Measurements on BaMoO3 (Pm-3m) find a shear modulus of 94 GPa (cubic perovskite). With GGA-PBEsol, we obtain for cubic perovskite BaMoO3 a near-Fermi-level density of states (DOS, window half-width ≈ 0.2 eV) of 0.370 states/eV per atom, a VRH shear modulus G of 96.73 GPa, a VRH-averaged elastic modulus E of 249.4 GPa, an elastic stiffness c11 of 336.5 GPa, an elastic stiffness c12 of 127.4 GPa and an elastic stiffness c44 of 91.85 GPa.
With LAK, we obtain for FeSTeTi6 (space group P-6, #174) (on the lattice of Zr6FeTeS) a near-Fermi-level density of states (DOS, window half-width ≈ 0.2 eV) of 1.176 states/eV per atom.
Calculations on ordered CuGa1.5Al1.5 (space group P-4m2, #115) (at 5 GPa) with GGA-PBEsol yield a near-Fermi-level density of states (DOS, window half-width ≈ 0.2 eV) of 0.325 states/eV per atom.
With rVV10, we obtain for Si4C3Ge (space group R3m) a near-Fermi-level density of states (DOS, window half-width ≈ 0.2 eV) of 0.230 states/eV per atom.
Calculations on W4N3 (space group I4/mmm) with AM05 yield a near-Fermi-level density of states (DOS, window half-width ≈ 0.2 eV) of 0.663 states/eV per atom.
With PBE+SOC, we obtain for rock-salt niobium carbide (-0.8% biaxial strain in the (001) plane) a near-Fermi-level density of states (DOS, window half-width ≈ 0.2 eV) of 0.363 states/eV per atom and a ⟨vF⟩ of 8.072 10⁵ m/s.
With GGA-PBE, we obtain for MnP-type iron arsenide (space group Pnma, #62) (remark: doubtful) a near-Fermi-level density of states (DOS, window half-width ≈ 0.2 eV) of 0.288 states/eV per atom.
With optB88-vdW, we obtain for Ge4Si2Ti2W (space group C2, #5) (+0.8% uniaxial strain along [010]) a near-Fermi-level density of states (DOS, window half-width ≈ 0.2 eV) of 0.308 states/eV per atom.
Calculations on NiPdTe4 (space group P2/m, #10) (+3% biaxial strain in the (001) plane, other dimensions held) with vdW-DF-C09 yield a near-Fermi-level density of states (DOS, window half-width ≈ 0.2 eV) of 0.511 states/eV per atom, a ΔE vs. the undeformed cell of 20.02 meV/atom and an average in-plane stress (tensile positive) of 3.963 GPa.
Calculations on OsFe3B4 (space group Pm) (+2% biaxial strain in the (001) plane) with r²SCAN yield a near-Fermi-level density of states (DOS, window half-width ≈ 0.2 eV) of 0.532 states/eV per atom, a spin polarisation near the Fermi level of -51.97 % and a maximum site-projected spin moment of 2.341 Bohr magnetons.
With LDA, we obtain for Cl4CrFe (space group Cm, #8) a near-Fermi-level density of states (DOS, window half-width ≈ 0.2 eV) of 0.676 states/eV per atom, a spin polarisation near the Fermi level of -43.19 % and a maximum site-projected spin moment of 3.412 Bohr magnetons.
With r²SCAN, we obtain for FeMn5Sn2 (space group Amm2, #38) a near-Fermi-level density of states (DOS, window half-width ≈ 0.2 eV) of 0.822 states/eV per atom, a spin polarisation near the Fermi level of -37.13 % and a maximum site-projected spin moment of 3.083 Bohr magnetons.
With LDA, we obtain for a two-dimensional (2D) nanosheet of PtSe (on the lattice of PtTe) a near-Fermi-level density of states (DOS, window half-width ≈ 0.2 eV) of 0.736 states/eV per atom.
In experiments on CrN (Fm-3m), the ordered moment is 2.4 μB (for Cr, in the orthorhombic phase below the Néel point, by neutron diffraction). Calculations on cubic chromium nitride with SCAN (remark: not the ground state) yield a near-Fermi-level density of states (DOS, window half-width ≈ 0.2 eV) of 0.185 states/eV per atom, a ⟨vF⟩ of 2.905 10⁵ m/s, a spin polarisation near the Fermi level of 61.77 % and a maximum site-projected spin moment of 2.810 Bohr magnetons.
With LDA, we obtain for 3R-NbSe2 (space group R3m) a near-Fermi-level density of states (DOS, window half-width ≈ 0.2 eV) of 0.869 states/eV per atom and a ⟨vF⟩ of 2.634 10⁵ m/s.
Calculations on silver (Ag) (+2.4% uniaxial strain along [110]) with SCC-DFTB (tight binding) (remark: doubtful: the differences between the cells may be largely numerical noise or rounding) yield a near-Fermi-level density of states (DOS, window half-width ≈ 0.2 eV) of 0.340 states/eV per atom and a ⟨vF⟩ of 11.66 10⁵ m/s.
With GGA-PBEsol, we obtain for AsNb2P3Ta2 (space group Cm, #8) (+2.4% biaxial strain in the (010) plane, other dimensions held) a near-Fermi-level density of states (DOS, window half-width ≈ 0.2 eV) of 0.144 states/eV per atom, a ΔE vs. the undeformed cell of 23.69 meV/atom and an average in-plane stress (tensile positive) of 9.731 GPa.
With GGA-PBE, we obtain for AlGaIn2Sb4 (space group P3m1, #156) (-2.4% biaxial strain in the (11-20) plane) a near-Fermi-level density of states (DOS, window half-width ≈ 0.2 eV) of 0.026 states/eV per atom, a ΔE vs. the undeformed cell of 10.24 meV/atom and an average in-plane stress (tensile positive) of -2.061 GPa.
With r²SCAN, we obtain for MgAlCH (space group P4/mmm, #123) a near-Fermi-level density of states (DOS, window half-width ≈ 0.2 eV) of 0.065 states/eV per atom.
With GGA-PBE, we obtain for W3Ge2Si4 (space group Fmm2) (-0.8% biaxial strain in the (010) plane) (remark: doubtful) a near-Fermi-level density of states (DOS, window half-width ≈ 0.2 eV) of 0.110 states/eV per atom.
Calculations on NiZn (space group P4/mmm, #123) (on the lattice of PdZn) with GGA-PBE yield a near-Fermi-level density of states (DOS, window half-width ≈ 0.2 eV) of 0.409 states/eV per atom, a ⟨vF⟩ of 5.899 10⁵ m/s and a maximum site-projected spin moment of 0.000 Bohr magnetons.
With TPSS, we obtain for FeCoPtNi (space group Pmmm) a near-Fermi-level density of states (DOS, window half-width ≈ 0.2 eV) of 0.565 states/eV per atom, a ⟨vF⟩ of 4.298 10⁵ m/s, a spin polarisation near the Fermi level of -33.80 % and a maximum site-projected spin moment of 2.893 Bohr magnetons.
With rev-vdW-DF2, we obtain for Au2BiSb (space group P4/mmm, #123) a near-Fermi-level density of states (DOS, window half-width ≈ 0.2 eV) of 0.523 states/eV per atom and a ⟨vF⟩ of 8.595 10⁵ m/s.
With r²SCAN, we obtain for S4TaW (space group P-6m2, #187) a near-Fermi-level density of states (DOS, window half-width ≈ 0.2 eV) of 0.381 states/eV per atom.